First-principles data

When hexagonal MoReTe4 in P-6m2, no. 187 (external pressure of 6 GPa) is calculated with rVV10, the volume is 24 Å^3/atom.
We ran PBEsol on Sr2Hg4CdTl in R-3m and found that its DOS near E_F (about ±0.2 eV) is 0.434 states/eV per atom.
When monoclinic PtS4V in C2/m, no. 12 (constrained to the VPtSe4 lattice) is calculated with PBE+D3(BJ), the DOS near E_F (about ±0.2 eV) is 0.446 states/eV per atom, the DOS spin polarization near E_F is 70.44 % and the maximum site-projected spin moment is 1.194 μB.
When orthorhombic P2S6Ti in Fdd2, no. 43 is calculated with HSE06, the calculated band gap E_g is 2.4 eV.
When rhombohedral GeMg2O6Sn in R3, no. 146 (uniaxial strain ε = -1% along [11-20]) is calculated with SevenNet-0 (machine-learned potential), the volume is 11 Å^3/atom.
We ran PBE on rock-salt lead(II) selenide in Fm-3m, no. 225 and found that its volume is 30 Å^3/atom. As measured, it has a volume of 28.67 Å³/atom (298 K, diffraction).
When monoclinic Pt3S8V in P2/m, no. 10 (constrained to the VPt3Se8 lattice) is calculated with LDA, the net magnetization is 0.1 Bohr magnetons per atom.
When monoclinic Al2B3GaN6 in Cm, no. 8 (+3% uniaxial deformation along [100], cell otherwise fixed) is calculated with SevenNet-0+D3(BJ) (machine-learned potential), the E(ε) − E(0) is 9.450 meV/atom and the σ (uniaxial, tension positive) is 11.55 GPa.